We ran DFT-r2SCAN on LiBaPt2Sn2 in P-3m1 and found that its field gradient Vzz (Pt) is 11.1 ×10²¹ V/m².
When a substitutional F impurity at the O site (FO) in MgHf2O5 in Cmcm (8f position, fractional coordinates 0, 0.05, 0.11, synthesis conditions most favouring the defect) is calculated with r²SCAN with HSE06 band edges, the formation energy with Fermi level in mid gap is -0.79 eV.
We ran DFT-r2SCAN on Eu2Ir2GeC in Immm and found that its quadrupole coupling size (Ir) is 891 MHz and its highest NQR line (Ir) is 475 MHz.
When Ti4VFe in C2/m is calculated with r²SCAN + SOC, the magnetic anisotropy constant is 0.0095 MJ/m³ and the magnetic anisotropy energy is 0.0027 meV per magnetic atom.
We ran r²SCAN+rVV10 on Ba2CoIr in R3m and found that its field gradient Vzz (Ir) is 10.4 ×10²¹ V/m² and its field gradient's asymmetry (Ir) is 0.00.
We ran r²SCAN+rVV10 with HSE06 band edges on the I41md NbP (001)/I4/m Ga2Te5 (101) contact (remark: this method failed a lab check: a barrier's change between two metals on one substrate) and found that its hole barrier is 0.35 eV.
We ran DFT-r2SCAN on Li2C2 (lithium carbide) in Immm (at a temperature of 300 K) and found that its frequency below which heat is carried (50%) is 163 cm-1.
We ran r²SCAN + SOC on hole-type charge carriers in SrYO(BO3) in Pnma and found that its highest power factor over relaxation time (900 K) is 19 ×10¹⁰ W/(m K² s).
When KPbMnCl5 in C2/c is calculated with r²SCAN + SOC, the orbital moments (spins along [1 0 0.12], Mn) is 0.005 μB and the orbital moments (spins along b, Mn) is 0.005 μB.
We ran r²SCAN + SOC on CrSbS4 in C2/m and found that its orbital moments (spins along b, Cr) is -0.018 μB and its orbital moments (spins along [0.15 0 1], Cr) is -0.019 μB.
We ran r²SCAN+rVV10 on RbNa2NpI6 in R3 and found that its energy above hull is 52 meV/atom.
When Nb2Co2GaBi in I-42d is calculated with HSE06 + SOC, the undoped Seebeck coefficient (600 K) is -95 μV/K and the undoped Seebeck coefficient (900 K) is -234 μV/K.
We ran DFT-HSE06 on a-Si0.07Sb0.25Te0.129Se0.551 (remark: a learned potential made the glass; the network and its density may be an artifact of the potential) and found that its calculated gap without tail states is 1.948 eV.
We ran r²SCAN + SOC on MoMn2PtN in P4/mmm and found that its magnetic anisotropy constant is 4.01 MJ/m³ and its magnetic anisotropy energy is 0.81 meV per magnetic atom.
When the 197Au nuclear gamma resonance (NGR) spectrum of HoAu4 in I4/m is calculated with DFT-r2SCAN, the quadrupole splitting (Au) is -0.92 mm/s, the field gradient Vzz (Au) is -8.23 ×10²¹ V/m² and the field gradient's asymmetry (Au) is 0.61.
We ran r²SCAN+rVV10 on SrIrCl6 in C2/c and found that its field gradient Vzz (Ir) is -17.6 ×10²¹ V/m² and its field gradient's asymmetry (Ir) is 0.18.
We ran r²SCAN+rVV10 with HSE06 band edges on C on the F site (CF) in Sc2CF2 in P-3m1 (under the most favorable growth conditions for the defect) (remark: further charges may be stable) and found that its formation energy with Fermi level at valence band top (charge +2) is 0.41 eV.
We ran r²SCAN+rVV10 on KHgF in P4/nmm and found that its field gradient Vzz (Hg) is -3.16 ×10²¹ V/m² and its field gradient's asymmetry (Hg) is 0.00.
We ran DFT-r2SCAN on La2MnIr2 in Immm and found that its field gradient Vzz (Ir) is 28.8 ×10²¹ V/m², its field gradient's asymmetry (Ir) is 1, its quadrupole coupling size (Ir) is 568 MHz and its highest NQR line (Ir) is 327 MHz.
When C24H18Cl2N2PdS2 in P-1 is calculated with r²SCAN+rVV10 shifted to the HSE06 gap, the direct absorption at 589 nm is 23 per μm and the efficiency of an ideal solar cell 0.5 μm thick by direct absorption is 18.2 %.
We ran DFT-r2SCAN on Ti2Ru in I4/mmm and found that its electrons outside the atoms per formula unit is 0.07.
We ran DFT-r2SCAN on Y2Fe2Rh2IrB4 in Fmmm and found that its field gradient Vzz (Ir) is 16.4 ×10²¹ V/m², its field gradient's asymmetry (Ir) is 0.24, its quadrupole coupling size (Ir) is 323 MHz and its highest NQR line (Ir) is 163 MHz.
When AuRu(SO4)2 in P-1 is calculated with DFT-r2SCAN, the field gradient Vzz (Au) is -26.3 ×10²¹ V/m², the field gradient's asymmetry (Au) is 0.45, the quadrupole coupling size (Au) is 347 MHz and the highest NQR line (Au) is 179 MHz.
When an Al interstitial (Al_i) in GaAl2N3 in Cm is calculated with r²SCAN with HSE06 band edges, the zero phonon line (hole capture at charge +1) is 2.43 eV, the relaxation energy (hole capture at charge +1) is 0.91 eV, the mean phonon energy (hole capture at charge +1) is 64 meV, the emission peak if radiative (hole capture at charge +1) is 1.52 eV and the emission width at 300 K (hole capture at charge +1) is 0.62 eV.
We ran r²SCAN+rVV10 on PaOBr in P2/m and found that its energy above hull is 11 meV/atom, its cohesive energy is 6.39 eV/atom, its density is 8.16 g/cm³ and its formation energy with spin-orbit coupling is -2.658 eV/atom.
When SrF4 in C2/m is calculated with r²SCAN shifted to the HSE06 gap, the Abbe number is 9.2.
We ran DFT-r2SCAN on LiAlB14 in Imma (at 600 K) and found that its median free path (heat carriers) is 1.8 nm, its median speed (heat carriers) is 3.0 km/s and its median lifetime (heat carriers) is 0.70 ps.
When Sr5As3 in P63/mcm is calculated with DFT-HSE06, the calculated least direct gap is 0.98 eV.
We ran DFT-r2SCAN on BaMgPt2Sn in I-4m2 and found that its field gradient Vzz (Pt) is 22.5 ×10²¹ V/m² and its field gradient's asymmetry (Pt) is 0.73.
When stannite copper zinc germanium selenide in I-42m (single point on the HSE06 geometry) is calculated with G₀W₀@r²SCAN, the calculated least direct gap is 0.69 eV. In experiments on Cu2ZnGeSe4 (I-4), the band gap is 1.38 eV (powder, diffuse reflectance).
When Ca2Co2Rh2IrB4 in Fmmm is calculated with DFT-r2SCAN, the quadrupole coupling size (Ir) is 453 MHz and the highest NQR line (Ir) is 227 MHz.
We ran r²SCAN + SOC on n-type carriers in Bi4GeTe6S in P-3m1 (remark: The undoped crystal's own electrons and holes change the coefficient by 10 μV/K or more up to 10¹⁹ per cm³ at 300 K, up to 10¹⁹ at 600 K and up to 10²⁰ at 900 K, and the second set's often at heavier doping and lower temperature too. Those values hang on the gap, and on giving electrons and holes the same relaxation time. r2SCAN can close a real gap. HSE06 gives these bands a gap of 0.06 eV) and found that its highest power factor over relaxation time (with a coefficient of at least 100 microvolt per K, 600 K) is 4.8 ×10¹⁰ W/(m K² s) and its highest power factor over relaxation time (with a coefficient of at least 100 microvolt per K, 900 K) is 13 ×10¹⁰ W/(m K² s).